Computed values

At the PBE+D3(BJ) level, substitutional I on the S site (site 3 of 5) in Hf3S5Se3Zr (Pm) (on 1 of 10 sublattice sites) shows an a-axis lattice constant of 6.332 Å, a lattice constant b of 3.663 Å, a c-axis lattice parameter of 12.10 Å, an average distance from the impurity site to the 3 nearest atoms of 2.934 Å and a volume change per atom of 3.004 %.
At the DFT-r2SCAN level, a nanosheet of MoS2Te2W shows an a-axis lattice constant of 3.366 Å, a lattice constant b of 5.833 Å, a mean NN distance of 2.518 Å, a thickness excluding van der Waals radii of 3.361 Å and an avg. distance from S to its 3 NNs of 2.435 Å.
At the DFT-r2SCAN level, a nanosheet of Pt4S7Se shows an a-axis lattice constant of 7.113 Å, a mean NN distance of 2.397 Å, a thickness excluding van der Waals radii of 2.668 Å and an avg. distance from Pt to its 6 NNs of 2.405 Å.
At the DFT (LDA) level, substitutional In on the Ge site in AlC2GeTi4 (P-6m2) (on 1 of 4 sublattice sites) shows an a-axis lattice constant of 3.035 Å, a c-axis lattice parameter of 13.28 Å, an average distance from the impurity site to the 12 nearest atoms of 2.914 Å and a volume change per atom of 1.614 %.
At the DFT-r2SCAN level, substitutional B on the C site in vanadium aluminum carbide MAX phase (P63/mmc) (on 1 of 8 sublattice sites) shows an a-axis lattice constant of 2.891 Å, a c-axis lattice parameter of 13.14 Å, an average distance from the impurity site to the 6 nearest atoms of 2.046 Å and a volume change per atom of 0.584 %.
At the DFT-PBEsol level, substitutional Cl on the B site (site 1 of 2) in tantalum niobium boride TaNbB2 (Amm2) (dopant: Cl, 7.14%) shows an a-axis lattice constant of 3.212 Å, a lattice constant b of 3.280 Å, a c-axis lattice parameter of 8.672 Å, an average distance from the impurity site to the 2 nearest atoms of 2.323 Å and a volume change per atom of 2.326 %.
According to DFT-PBEsol, a sheet of WTiTeSe3 (remark: doubtful) has an a-axis lattice constant of 3.385 Å.
Measurements on Pd5CdAs (P4/mmm) find a = 3.976, c = 6.987 Å (powder XRD). According to DFT-r2SCAN, the palladium cadmium arsenide Pd5CdAs (P4/mmm) has an a-axis lattice constant of 4.014 Å and a c-axis lattice parameter of 7.040 Å.
According to DFT-PBE, the indium gallium aluminum nitride InGa3Al2N6 (Cm) has an a-axis lattice constant of 16.89 Å, a lattice constant b of 3.236 Å and a c-axis lattice parameter of 5.282 Å.
At the DFT-PBE level, N substituting for O (next to 1 Hf and 2 Ti) in HfTiO4 (I-4m2) (1 in 20) shows an a-axis lattice constant of 3.927 Å, a c-axis lattice parameter of 10.16 Å, an average distance from the impurity site to the 3 nearest atoms of 2.096 Å and a volume change per atom of 0.426 %.
At the DFT-PBEsol level, substitutional Mn on the Ni site (next to 4 Ge, 4 Pd and 2 Si) in Ge3Ni2Pd2Si (Pm) (+3% biaxial strain in the (001) plane (indexed on the ordered cell), 12.5% Mn doping) shows an a-axis lattice constant of 5.649 Å, a lattice constant b of 3.590 Å, a c-axis lattice parameter of 5.770 Å, an average distance from the impurity site to the 10 nearest atoms of 2.640 Å and a volume change per atom of 0.395 %.
According to DFT-PBEsol, Cl substituting for S in Ni3Tl2S2 (R-3m) (25% Cl) has an a-axis lattice constant of 5.451 Å, an average distance from the impurity site to the 3 nearest atoms of 2.230 Å and a volume change per atom of 1.806 %.